Calculated properties

Compound & Space group & System & Theory & Remark & Result & measured \\
\hline
C1 Ga1 Ge1 V1 & No. 156 & at p = 1.5 GPa & DFT-PBEsol & doubtful & lattice constant a 3.191 Å; lattice constant c 13.86 Å & - \\
Au1 Ca2 N1 & No. 225 & at p = 2.5 GPa & WC & - & theoretical band gap 0.2 eV & - \\
La2 Mg1 O4 & No. 139 & ε$_{biax}$ = +1.6% in the (001) plane, all other strains zero & DFT-r2SCAN & - & energy relative to the unstrained cell 6.259 meV/atom; mean in-plane stress, positive in tension 4.783 GPa & - \\
Ge3 Si4 Sn1 & No. 6 & ε$_{biax}$ = +2% in the (001) plane, all other strains zero & DFT-HSE06 & doubtful: the step to a band edge, which was taken from another method's bands, may not hold here & theoretical band gap 0.7 eV & - \\
cesium iodide & No. 221 & fixed TlI cell & DFT-PBE & - & bulk modulus 32 GPa & unstrained CsI (CsCl type, Pm-3m): bulk modulus = 12.6 GPa (286 K, adiabatic, from single-crystal constants, ultrasonic pulse) \\
Au1 Fe1 V6 & No. 200 & - & DFT-PBE & - & density of states within about 0.2 eV of the Fermi level 1.056 states/eV per atom & - \\
C2 Co6 Pt1 Ru1 & No. 123 & - & DFT-PBEsol & - & density 10.78 g/cm³; mean distance to the nearest neighbour 2.009 Å; lattice constant a 3.723 Å; lattice constant c 7.487 Å; mean distance from the Co site to its 2 nearest neighbours 1.868 Å & - \\
Mo4 S5 Se3 & No. 6 & (001)-plane biaxial strain: -1.6% & PBE+D3(BJ) & - & lattice constant a 5.439 Å; lattice constant b 3.145 Å; lattice constant c 12.48 Å; density 6.075 g/cm³; mean distance to the nearest neighbour 2.420 Å; shortest distance from S to its first shell of neighbours 2.384 Å & - \\
Cd3HgO4 & C2/m & - & DFT-HSE06 & - & theoretical band gap 1.1 eV & - \\
Nb2AsP & Imm2 & +1.5% uniaxial strain along [001], other dimensions held & DFT-r2SCAN & doubtful & density of states within about 0.2 eV of the Fermi level 0.163 states/eV per atom & - \\
Hg8 S5 Se3 & No. 156 & - & Stillinger-Weber (force field) & - & bulk modulus 62 GPa & - \\
Ti8N5 & P-4m2 & -1.5% biaxial strain in the (100) plane & DFT-r2SCAN & - & density of states within about 0.4 eV of the Fermi level 0.536 states/eV per atom; energy relative to the unstrained cell 5.658 meV/atom; mean in-plane stress, positive in tension -5.257 GPa & - \\
Ga2Cu & P4/mmm & - & RPBE & - & volume 18 Å³/atom & volume = 15.59 Å³/atom (diffraction) \\
Pt2 S4 Se2 Ta1 & No. 164 & fixed TaSn$_{2}$S$_{4}$Se$_{2}$ cell & PBE+D3(BJ) & - & density of states within about 0.2 eV of the Fermi level 0.305 states/eV per atom & - \\
F3 Mg1 N3 Pt3 & No. 6 & (001)-plane biaxial strain: -1% & DFT-PBE & - & lattice constant a 6.270 Å; lattice constant b 2.990 Å; lattice constant c 7.709 Å; density 8.566 g/cm³; mean distance to the nearest neighbour 1.919 Å; shortest distance from Pt to its first shell of neighbours 1.811 Å & - \\
Ge1 Pt1 Zr1 & No. 216 & - & DFT-HSE06 & - & theoretical smallest direct gap 2.485 eV & - \\
Ba1 Mg1 O8 Si2 Sr2 & No. 164 & - & SevenNet-0+D3(BJ) (machine-learned potential) & - & lowest optical phonon at the zone centre (negative if imaginary) 44.38 cm⁻¹ & - \\
thallium gallium telluride & No. 166 & - & PET-OMat-S (machine-learned potential) & without LO-TO splitting & highest zone-center phonon frequency 136 cm-1 & - \\
Ge1 Si4 Sn1 & No. 2 & -1.5% [010] uniaxial strain & DFT-PBEsol & - & energy relative to the unstrained cell 2.094 meV/atom; uniaxial stress, positive in tension -1.976 GPa & - \\
gallium selenide & - & nanosheet & DFT-r2SCAN & doubtful & hole mass (harmonic mean over directions) 2.429 m_e & - \\
MgHg3Ge2Se8 & C2 & +1.6% biaxial strain in the (001) plane & DFT-PBE & - & longest distance from Mg to its first shell of neighbours 2.638 Å; strain normal to the (001) plane -0.635 % & - \\
Nb1 O8 Ti1 V2 & No. 65 & ε$_{biax}$ = -1.5% in the (001) plane, all other strains zero & DFT-PBEsol & - & mean distance to the nearest neighbour 1.927 Å; shortest distance from V to its first shell of neighbours 1.897 Å; longest distance from V to its first shell of neighbours 1.962 Å & - \\
Ir3 O8 Ti1 & No. 65 & - & DFT-PBEsol & - & volume 11 Å³/atom & - \\
Ge1 O6 Ti2 & No. 5 & - & DFT-r2SCAN & doubtful: it includes the strain energy of another functional's geometry & formation energy -2.7 eV/atom & - \\
C1 Si2 & No. 156 & - & GFN1-xTB (tight binding) & doubtful: it relaxed to a cell whose proportions differ from the given one's by over 8% & volume 14 Å³/atom & - \\
Co2 O8 Ta2 V1 & No. 15 & - & PBE+U & - & net magnetic moment 0.0 μB/atom & - \\
Nb1 Re1 S2 Te2 & No. 187 & - & DFT-PBE & - & density of states within about 0.2 eV of the Fermi level 0.985 states/eV per atom & - \\
potassium hexachlorotungstate(IV) & No. 225 & at p = 1 GPa & AM05 & - & volume 25 Å³/atom & - \\
Hf2TiMoN4 & P4mm & - & PET-OMat-S (machine-learned potential) & - & formation energy -1.4 eV/atom & - \\
WSiC2 & P3m1 & +1% biaxial strain in the (0001) plane & PET-OMat-S (machine-learned potential) & - & energy relative to the unstrained cell 2.760 meV/atom; mean in-plane stress, positive in tension 3.717 GPa & - \\
Co3 Ta1 & No. 166 & (0001)-plane biaxial strain: +2.4% & EAM (force field) & - & volume 13 Å³/atom & unstrained Co3 Ta1 (R-3m): volume = 12.21 Å³/atom (diffraction) \\
Cl1 Mg1 P3 Zr2 & No. 123 & - & DFT-PBEsol & without LO-TO splitting & highest zone-center phonon frequency 352 cm-1 & - \\